DFT results

According to PBEsol, beta-Si₃N₄ (+1.2% biaxial strain in the (0001) plane) has a static dielectric constant of 8.3. Experiment gives unstrained Si3N4 (P63/m) a static permittivity of 7.9 (ceramic, hot-pressed, at 10 GHz).
According to PBEsol, YAlN₂ in No. 166 has a static dielectric constant of 34.2.
At the r2SCAN level, SnSi3C4 in P-43m (-2.4% uniaxial strain along [111]) shows a static dielectric constant of 10.9.
According to PBE, NaAgClBr in No. 160 (+1% biaxial strain in the (0001) plane) has a static dielectric constant of 11.5.
At the PBE level, Cd2ZnS2Se in Imm2 (-0.8% biaxial strain in the (010) plane) (remark: doubtful) shows a static dielectric constant of 10.6.
At the PBEsol level, ordered AlP₀.₅As₀.₅ in No. 160 (-1% uniaxial strain along [1-100]) shows a static dielectric constant of 11.0.
According to PBE, wurtzite ZnS in P63mc (+2.4% biaxial strain in the (0001) plane) has a static dielectric constant of 9.8. In experiments on unstrained ZnS (F-43m), the static permittivity is 8.9 (300 K, oscillator fit to infrared reflectivity).
According to PBE, HfC in No. 186 (remark: doubtful) has a static dielectric constant of 21.1.
According to PBE, ordered Sn₀.₅Si₀.₅O₂ in No. 5 has a static dielectric constant of 5.3.
According to PBE+D3(BJ), ordered W₀.₇₅Mo₀.₂₅S₂ in No. 187 (-3% biaxial strain in the (0001) plane) has a static dielectric constant of 11.9.
At the PBE+D4 level, cubic RbCdF3 in Pm-3m shows a static dielectric constant of 14.8.
According to PBE, cubic perovskite RbZnF3 in Pm-3m (+1.5% biaxial strain in the (111) plane, other dimensions held) has a static dielectric constant of 10.9.